Crystal & Space group & Case & Method & Remark & Result & measured \\
\hline
Au$_3$Pb & Pmmn & - & PBE & - & density of states within about 0.2 eV of the Fermi level 0.297 states/eV per atom & - \\
SbGa$_2$P$_3$ & Imm2 & at 8 GPa & PBEsol+D3(BJ) & - & computed band gap 0.00 eV & - \\
AlN & P63/mmc & +1.5% uniaxial strain along [11-20] & HSEsol & - & computed smallest direct gap 6.395 eV & AlN (F-43m): smallest direct gap 5.93 eV (film, spectroscopic ellipsometry) \\
In$_3$GaP$_4$ & R3m & +1% uniaxial strain along [0001] & PBE & - & volume 25.2 Å³/atom & - \\
MgPbO3 & R-3 & at 5 GPa & PET-OMAD-S+D3(BJ) (machine-learned potential) & - & volume 11.6 Å³/atom & - \\
Zr$_2$PtNiSn$_2$ & R3m & -3% uniaxial strain along [1-100] & PET-MAD-S 1.6 (machine-learned potential) & - & energy relative to the unstrained cell 8.830 meV/atom; uniaxial stress, positive in tension -4.714 GPa & - \\
barium hexafluorostannate & R$\bar{3}$ & +0.75% biaxial strain in the (0001) plane & r²SCAN & - & strain normal to the (0001) plane -0.200 % & - \\
MgHfAs$_2$ & R$\bar{3}$m & - & LDA & - & volume 19.6 Å³/atom & - \\
B2 cesium chloride & - & +1% biaxial strain in the (001) plane & PBE & - & volume 37.8 Å³/atom & unstrained CsCl (Pm-3m): volume 35.04 Å³/atom (diffraction) \\
Ca$_2$OF$_2$ & Cmmm & at 3 GPa & LDA & - & computed band gap 2.84 eV & - \\
ZrRuSi & P$\bar{6}$2m & +2% biaxial strain in the (11-20) plane & r²SCAN & - & lattice constant a 6.756 Å; lattice constant c 3.771 Å; density 7.497 g/cm³; mean distance to the nearest neighbour 2.592 Å; shortest distance from Zr to its first shell of neighbours 2.751 Å; longest distance from Zr to its first shell of neighbours 3.112 Å & unstrained ZrRuSi (P-62m): a = 6.684, c = 3.672 Å (diffraction) \\
Ge$_3$Si$_3$N$_8$ & C2 & +2.4% biaxial strain in the (010) plane, other dimensions held & PBE & - & mean electron effective mass 0.30 m_e & - \\
TiMoRe$_2$ & Fm$\bar{3}$m & - & PET-OMat-S (machine-learned potential) & without LO-TO splitting & highest zone-center phonon frequency 275 cm-1 & - \\
GeSi3 & Pmn21 & -0.75% biaxial strain in the (001) plane & PBEsol & - & volume 20.5 Å³/atom & - \\
thallium gallium telluride & - & sheet, -1.5% uniaxial strain in its plane, at right angles to a shortest lattice vector & PBE & doubtful & electron affinity 4.02 eV & - \\
CuCo$_2$GaO$_4$ & C2/m & +2.4% biaxial strain in the (100) plane & LDA & - & lattice constant a 11.54 Å; lattice constant b 2.839 Å; lattice constant c 4.936 Å; density 6.528 g/cm³; mean distance to the nearest neighbour 1.889 Å; shortest distance from Co to its first shell of neighbours 1.873 Å & - \\
thallium carbonate & C2/m & +4.5% biaxial strain in the (010) plane, other dimensions held & PBEsol & - & energy relative to the unstrained cell 9.500 meV/atom; mean in-plane stress, positive in tension 1.990 GPa & - \\
Ti$_2$V$_2$Mn$_2$FeCo & P4mm & - & PBEsol & - & density of states within about 0.2 eV of the Fermi level 0.634 states/eV per atom; spin polarisation near the Fermi level 27.85 %; largest spin moment on one atom 0.547 μB & - \\
Ba2FeNbO6 & P4/mmm & no spin & PBE & - & lattice constant a 4.042 Å; lattice constant c 7.977 Å; density 6.616 g/cm³; mean distance to the nearest neighbour 2.144 Å & - \\
zinc-blende cadmium sulfide & - & -1% biaxial strain in the (110) plane & Stillinger-Weber (force field) & - & volume 24.5 Å³/atom & unstrained CdS (F-43m): volume 24.81 Å³/atom (diffraction) \\
Ce$_3$Ga & Pm$\bar{3}$m & - & LDA & - & volume 22.4 Å³/atom & - \\
orthorhombic iron disulfide & - & - & r²SCAN & - & hole mass (harmonic mean over directions) 0.782 m_e & - \\
InGaBiBr & P63mc & - & HSE06@PBE & doubtful: the step to a band edge, which was taken from another method's bands, may not hold here & computed smallest direct gap 0.210 eV & - \\
SbAlN2 & Cm & - & PET-OMAD-S (machine-learned potential) & - & formation energy -0.46 eV/atom & - \\